According to GGA-PBEsol, orthorhombic Zn2Ni2SrBaSi2Ge2 (C222, no. 21) (superlattice with 1/1 periodicity) has a cell volume per atom of 18.3 Å³ per atom.
At the PET-MAD-S 1.6 (machine-learned potential) level, triclinic AlInCu2S2TeSe (P1, no. 1) (superlattice with 3/3 periodicity) shows a cell volume per atom of 22.6 Å³ per atom.
At the GGA-PBEsol level, B1 yttrium mononitride shows a cell volume per atom of 14.3 Å³ per atom. Measurements on it find a volume of 14.50 Å³/atom (diffraction).
According to HSE, cubic sodium niobium oxide (NaNbO3) (Pm-3m, no. 221) has a cell volume per atom of 12.1 Å³ per atom. In the lab, it shows a volume of 12.24 Å³/atom (diffraction).
At the HSE level, C54-titanium disilicide shows a cell volume per atom of 13.9 Å³ per atom. As measured, it has a volume of 14.14 Å³/atom (diffraction).
According to PET-OMat-S (machine-learned potential), Sr2La2LiCuS2Te4 (C2/m) (2 + 2 superlattice) has a cell volume per atom of 29.1 Å³ per atom.
According to HSE, rocksalt indium monoselenide (Fm-3m, no. 225) has a cell volume per atom of 25.1 Å³ per atom.
According to r²SCAN, orthorhombic ZnTi2N (Cmcm, no. 63) has a cell volume per atom of 12.6 Å³ per atom.